| Crystal | Space group | Method | Result | measured |
|---|---|---|---|---|
| AuCu3-type Sn3Th | No. 221 | DFT-PBE | mean atomic volume 27.0 A^3/atom | volume = 26.31 Å³/atom (diffraction) |
| CuSr | No. 166 | DFT (r2SCAN) | volumetric mass density 4.02 g/cc; cohesive energy Ec 2.92 eV/atom; density of states at the Fermi level 0.516 per eV per atom | - |